With DFT (LDA), we obtain for In3Ga2P3As2 in Imm2 a CBM effective mass of 0.03 m_0.
Calculations on a (100) slab of tetragonal ordered PbS₀.₈Se₀.₂ in I4/mmm (slab thickness = 6.3 Å) with DFT (LDA) yield a ⟨dNN⟩ of 2.769 Å, a film thickness (nucleus to nucleus) of 4.184 Å and a minimum distance between any two atoms of 2.655 Å.
With DFT (LDA), we obtain for a (010) slab of marcasite-type NiSb₂ (slab thickness = 15.7 Å) an E_surf of 1.06 J/m².
Calculations on tetragonal NbTa₂C₃ in I4/mmm with SevenNet-0 (machine-learned potential) yield a bulk modulus K of 308 GPa.
With DFT (r2SCAN), we obtain for triclinic Li₈Se₃SO₁₆ in P1 a CBM effective mass of 0.83 m_0.
Calculations on a (0001) slab of rhombohedral LaOF (slab thickness = 13.4 Å) with HSE06@PBE yield a calculated Eg^dir of 6.325 eV.
Calculations on a (110) film of MnNi2Si (about 8 Å thick, with Fe for the outermost Mn) with DFT (LDA) yield a magnetic moment per atom of 0.94 Bohr magnetons per atom.
Calculations on a (001) slab of monoclinic NbNiO₄ in P2/c (slab thickness = 9.9 Å) with hybrid DFT (HSE06) yield a calculated band gap of 1.89 eV.
With DFT (PBEsol), we obtain for a (010) slab of monoclinic Al₂GaInS₆ in Cm (slab thickness = 3.7 Å) a ⟨dNN⟩ of 2.227 Å, a film thickness (nucleus to nucleus) of 3.709 Å and a minimum distance between any two atoms of 2.169 Å.
Experimentally, GaN (P63mc) has a band gap of 3.44 eV (wurtzite, 300 K). With PBE0@PBE, we obtain for wurtzite GaN in P63mc a calculated band gap of 3.86 eV.
With rev-vdW-DF2, we obtain for the point defect Mo_W⁰ (site 1 of 2) in trigonal MoWSe₂Te₂ in P3m1 (36 atoms/cell) a calculated widest DOS gap near the Fermi level EF of 0.531 eV and a calculated HOMO-LUMO gap of 0.531 eV.
With PBE+D3(BJ), we obtain for monoclinic In₃AlGa₂P₄As₂ in Cm a CBM effective mass of 0.07 m_0.
With PET-OMAD-S (machine-learned potential), we obtain for a two-dimensional crystal of Si₆As₅P an alloy formation energy referenced to the corresponding SiP and SiAs sheets of 2.714 meV/atom.
Calculations on tetragonal Al₃CuNiIr in P4mm with DFT (PBE) yield a V/N of 13.1 Å3/atom.
With PET-OMAD-S (machine-learned potential), we obtain for rhombohedral Ga₃BP₄ in R3m a C44 of 48.58 GPa.
In the lab, Zn2MgO3 (alloy, P63mc) shows a band gap of 3.99 eV (film, optical transmission). With PBE0@PBE, we obtain for the point defect V_O⁰ (next to 4 Zn) in trigonal Zn₂MgO₃ in P3m1 (24-atom supercell under +0.75% (0001) biaxial strain ({111} of the parent cubic lattice)) a calculated widest DOS gap near the Fermi level EF of 3.287 eV and a calculated HOMO-LUMO gap of 3.287 eV.